| crystal | symmetry | theory | volume [Å3/atom] | lab value |
|---|---|---|---|---|
| YAl3 | I4/mmm | r2SCAN | 19.9 | - |
| rhombohedral CdPbSe<sub>2</sub> | R-3m | r2SCAN+rVV10 | 25.6 | - |
| rhombohedral Cu<sub>3</sub>Li<sub>2</sub>KAs<sub>2</sub> | R-3m | r2SCAN+rVV10 | 17.6 | - |
| rhombohedral RhBO<sub>3</sub> | R-3c | r2SCAN | 9.0 | - |
| monoclinic ReMo<sub>5</sub>K<sub>2</sub>S<sub>6</sub> | Pm | r2SCAN+rVV10 | 20.5 | - |
| hexagonal Zn<sub>3</sub>Y<sub>2</sub>P<sub>4</sub> | P6<sub>3</sub>/mmc | r2SCAN | 20.1 | - |
| PaMnB2 | Pnma | r2SCAN | 11.5 | - |
| tetragonal ScCuCl<sub>4</sub> | I4<sub>1</sub>/a | r2SCAN+D4 | 20.2 | - |
| orthorhombic Cd<sub>2</sub>PdCa | Pnma | r2SCAN | 22.3 | - |
| monoclinic Li<sub>11</sub>Si<sub>6</sub>As<sub>5</sub>Te<sub>22</sub> | C2 | r2SCAN+rVV10 | 27.0 | - |
| trigonal Re<sub>3</sub>Na<sub>2</sub>O<sub>9</sub> | P-3m1 | r2SCAN | 11.8 | - |
| cubic In<sub>3</sub>Cd | Pm-3m | r2SCAN | 25.2 | - |
| monoclinic Sc<sub>4</sub>OSe<sub>5</sub> | C2/m | r2SCAN+rVV10 | 22.6 | - |
| monoclinic HAsO<sub>2</sub> | P2<sub>1</sub> | r2SCAN+D4 | 13.8 | - |
| cubic PtScAs | F-43m | r2SCAN | 18.9 | - |
| monoclinic SrBaC<sub>4</sub> | C2 | r2SCAN | 21.2 | - |
| hexagonal AgLiTe | P6<sub>3</sub>mc | r2SCAN+rVV10 | 22.7 | - |
| rhombohedral Ge<sub>2</sub>TeSe | R3m | r2SCAN+rVV10 | 26.0 | - |
| cubic ZnCaSi | F-43m | r2SCAN | 20.9 | - |
| CsAlSiSe4 | I-4 | r2SCAN+rVV10 | 30.6 | - |
| monoclinic IrGeAs<sub>3</sub> | P2<sub>1</sub> | r2SCAN | 19.0 | - |
| Cs2Nb3TcO12 | R3m | r2SCAN | 16.0 | - |
| hexagonal BaCN<sub>2</sub> | P6<sub>3</sub>/mmc | PBEsol | 19.9 | - |
| SrSnSe2 | Pm | r2SCAN+rVV10 | 27.8 | - |
| Th4Ge3 | Pm-3m | r2SCAN | 30.8 | - |
| rhombohedral ScYS<sub>3</sub> | R3c | r2SCAN+rVV10 | 22.9 | - |
| Ti3C2N | P63/mmc | r2SCAN | 10.1 | - |
| monoclinic PClO<sub>3</sub> | P2<sub>1</sub> | vdW-DF3-opt2 | 15.4 | - |
| TbOI | P4/nmm | r2SCAN+rVV10 | 23.6 | - |
| cubic GaLi<sub>3</sub>N<sub>2</sub> | Ia-3 | HSE06 | 9.1 | volume = 9.20 Å³/atom (diffraction) |
| hexagonal Na<sub>3</sub>HO | P6<sub>3</sub>mc | rev-vdW-DF2 | 15.9 | - |
| cubic Zn<sub>3</sub>Ni<sub>4</sub>Ge<sub>5</sub> | P-43m | PBEsol | 14.6 | - |